First-principles data

LaAu3O6 (space group #12), (001)-oriented surface; r2SCAN+rVV10; E_vac − E_VBM (semilocal DFT): 5.85 eV; electron affinity at the semilocal level: 4.55 eV
BMeCl(OCH2CF3), 375 °C; B3LYP-D3(BJ) saddle energies with OrbMol vibrations in transition-state theory and a hole-coating simulation; log10 of the saturation exposure for the hole, in Pa·s: 2.43; log₁₀ of the coated fraction of the slower-reacting surface: -2.42
ScOCl (space group P4/nmm); HSE06+D3; calculated bandgap energy: 5.6 eV
NbPSe (space group #71); DFT (r2SCAN); atomic volume: 18 Å3/atom [experimental value: volume 17.15 Å³/atom (diffraction)]
Zr2Al6H (space group #123); DFT (r2SCAN); ρ: 4.13 g/cc; atomisation energy per atom: 4.24 eV per atom; DOS at EF: 0.458 per eV per atom
Th2Ni2B3C2 (space group #63); DFT (r2SCAN); ρ: 9.43 g/cc; energy relative to the most stable decomposition products: 29 meV/atom; atomisation energy per atom: 6.63 eV per atom; DOS at EF: 0.34 per eV per atom
TlLaI4 (space group #12), (100)-oriented surface; band alignment in G0W0 (on r2SCAN's bands); ionisation energy of the most stable surface (G₀W₀): 7.36 eV; EA (G0W0): 3.77 eV
SrCN2 (space group #140), compare: structure; DFT-PBE; equilibrium volume V0 (GGA-PBE): 14.30 Å3/atom; PBE formation energy: -0.773 eV per atom [experimental value: SrCN2 (R-3m): volume 17.12 Å³/atom (293 K, diffraction); SrCN2 (phase not stated): formation enthalpy -72.5 kcal/mol, or -0.786 eV/atom (298 K)]
LuCCl (space group C2/m); r2SCAN+rVV10; formation energy from the elements: -1.5 eV per atom
Ru Σ7(21-30) with B and Ta; DFT-PBE; interface separation work (W_sep): 5.14 J m-2; solute segregation energy: -1.46 eV per solute; embrittlement potency: -0.239 eV per solute; E_seg of the least bound solute: -0.898 eV
LaAlN2 (space group #152); r2SCAN+rVV10; calculated min. direct gap: 3.18 eV
CaMgSiS4 (space group #62); r2SCAN+U ΔSCF, scaled to measurement; est. lowest Eu(II) 4f-to-5d transition energy in absorption: 2.41 eV
Tb3Cu4Sn4 (space group Immm); DFT (r2SCAN); atomic volume: 21 Å3/atom
Cd(OH)2·2H2O (space group #12); r2SCAN+rVV10; formation energy from the elements: -1.1 eV per atom
CsIn2F7 (space group #65); DFT (r2SCAN); ρ: 5.19 g/cc; energy relative to the most stable decomposition products: 2 meV/atom; atomisation energy per atom: 4.07 eV per atom
CuBr, doped with 10^19.4 cm⁻³ Li, grown at 212 °C with anion share 1 and 10^−3 bar of hydrogen, annealed at 200 °C; VASP (PBEsol with hybrid band edges) (remark: hydrogen from H2 or its compound with the anion, whichever gives it the lower chemical potential; a lower limit); log₁₀(solubility/cm⁻³): 21.50
ScAlCO (space group #186), gap: HSE06, wavelength: 589, thickness: 500; r2SCAN+rVV10 with independent particles and HSE06's gap, where absorption reaches 1 per μm (remark: by direct transitions alone, 1.31 eV above the indirect gap); absorption onset (α = 1 μm⁻¹): 3.49 eV
K3TeCl (space group #62); r2SCAN+rVV10; total magnetic moment per atom: 0.0 μB/atom
1.55-micron-thick InP with 1E15/cm³ doping; golden-rule ionisation rates on PBE orbitals with energies matched to HSE06; threshold energy for electron-initiated impact ionization: 3.56 eV
LiScRu4Sb2 (space group P4/mmm); DFT (r2SCAN); total magnetic moment per atom: 0.0 μB/atom
CsCl-type IrAl, (210)-oriented surface; r2SCAN+rVV10; vacuum work function: 4.7 eV
ThPt3B (space group #99); DFT (r2SCAN); ρ: 16.51 g/cc; energy relative to the most stable decomposition products: -33 meV/atom; atomisation energy per atom: 6.81 eV per atom; DOS at EF: 0.52 per eV per atom
hexagonal YAlO3; DFT (r2SCAN); total magnetic moment per atom: 0.0 μB/atom
RaAcI5 (space group #11), tellurium atom occupying an iodine lattice site; the study of a defect (r2SCAN+rVV10, against HSE06's band edges); formation energy of the defect with the Fermi level at mid-gap, under growth conditions that favour it: 0.48 eV
Cs2ZnO2 (space group #14); DFT (r2SCAN); calculated bandgap energy: 2.4 eV
junction formed by annealing 60 nm of Ge containing 1.5×10²⁰ cm⁻³ As over a background doping of 1×10¹⁸ cm⁻³ Ga for 70 s at 750 °C; VASP (r2SCAN) with the Fermi model; electrically active surface concentration: 1.84 10¹⁹ cm⁻³
SrCuSb (space group P63/mmc), (0001) surface; r2SCAN+rVV10; vacuum work function: 1.9 eV
Gd2Ru2Al (space group #64); DFT (r2SCAN); atomic volume: 20 Å3/atom
TiN on a 1.2 nm/0.5 nm HfO2/SiO2 gate dielectric (3 C in the O plane); VASP (PBE); Vth: 0.291 V; areal carrier density in the channel: 8.56 10¹²/cm²; effective work function: 4.48 eV
Pb5Mg2O12 (space group #12); r2SCAN+rVV10; atomic volume: 14 Å3/atom
Ni2NbSe6 (space group #164); r2SCAN+rVV10 (remark: the magnetic order is undecided); maximum on-site magnetic moment: 0.14 μ_B; magnetic polarization J: 0.03 T; magnitude of the spin polarization at the Fermi level: 32 %; min(E_non-FM) − EFM: 1 meV per magnetic atom
LaLuAl2O6 (space group Pmn21); r2SCAN+rVV10; ρ: 7.39 g/cc; energy relative to the most stable decomposition products: 41 meV/atom; atomisation energy per atom: 6.99 eV per atom